1. cubic STO: DFT-HSE06 calculated smallest valence-to-conduction band separation at the same k-point 3.73 eV, calculated band-gap energy (incl. SOC) 3.34 eV, crystal density 5.16 g/cm^3, formation energy ΔEcp relative to the most competing phases -35 meV per atom; vs lab value: smallest direct gap 3.75 eV (cubic perovskite), band gap 3.25 eV (perovskite, ellipsometry), density 5.116 g/cm³ (perovskite, cubic, 298 K, X-ray)